First-principles data

PET-MAD-S 1.6 (machine-learned potential) gives the cadmium mercury zinc telluride CdHgZnTe3 [P1] a transverse elastic wave velocity in the polycrystal of 1.598 km s⁻¹ and an elastic Debye temperature θD of 166.5 K.
rev-vdW-DF2 gives 3R graphite (C) an a of 2.466 angstrom and a unit-cell parameter c of 9.917 angstrom. As measured, it has a = 2.46 Å (3R graphite).
r2SCAN predicts that the Si5CGe4 (11-20) surface [R3m] (7.5 Å film) (remark: doubtful: it includes the strain energy of another functional's geometry) has a surface energy σ of 1.04 J/m².
LDA predicts that the (11-20) surface plane of copper indium aluminum selenide Cu2InAlSe4 [P-3m1] (7.9 Å film) has an ionization energy of 5.77 eV.
PBE gives the orthorhombic MgGeN2 (100) surface [Pna21] (5.6 Å film) an electron affinity (EA) of 3.48 eV.
PBE predicts that N at the O position in sodium niobium oxide NaNbO3 [R3c] (16.7% N) has a net spin magnetisation per cell of 1 μ_B and a largest local spin magnetic moment μ_spin of 0.499 μ_B.
PBE predicts that the In-Sn compound InSn [C2/m] has a mean atomic volume of 27.9 Å^3/atom.
PBE gives a neutral vacant Te site (site 3 of 3) in a sheet of ordered GaTe0.5Se0.5 (36-atom cell) a calculated largest gap near EF of 1.152 eV and a calculated energy gap between occupied and unoccupied states of 1.152 eV.
optB86b-vdW gives chalcopyrite ZnGeP2 [I-42d] (remark: doubtful: it includes the strain energy of another functional's geometry) an E_f of -0.21 eV/atom. Experimentally, it has a formation enthalpy of -96.7 kJ/mol, or -0.251 eV/atom.
PBEsol predicts that Au at the Pb position (site 5 of 5) in Pb5SnS4Se2 [P1] (1 in 15) has an a of 4.147 angstrom, a b of 8.369 angstrom, a unit-cell parameter c of 9.433 angstrom, an average of the 6 shortest interatomic distances from the doping site of 2.868 angstrom and a change in cell volume per atom of -1.548 %.
HSE06@PBE predicts that the (111) surface of K2Te [Fm-3m] (4.8 Å film) has an electron affinity (EA) of 1.32 eV.
LDA predicts that a sheet of VS2 [P-3m1] (1 layer) has an electronic density of states near the Fermi level (within about 0.2 eV) of 0.785 states/eV per atom.
r2SCAN gives a neutral Mg vacancy (site 2 of 3) in Mg5ZnO6 [Cmmm] (24-atom cell) (remark: doubtful: the moment doesn't fit the electron count, so bands are partly filled on this k-mesh) a net spin magnetisation per cell of 1.875 μ_B and a largest local spin magnetic moment μ_spin of 0.188 μ_B.
LDA predicts that Al2NP [P3m1] (remark: without LO-TO splitting) has an ω_max(Γ) of 653 cm⁻¹.
WC gives the (110) surface of zinc-blende GaP [F-43m] (5.8 Å film) an electron affinity (EA) of 4.95 eV. When it is measured, the electron affinity is 3.74 eV ((110) face, photoemission ionisation energy less the band gap).
r²SCAN+D3(BJ) predicts that a sheet of Sn2S3Se [Cm] (2 layers) has a calculated band-gap energy of 1.33 eV.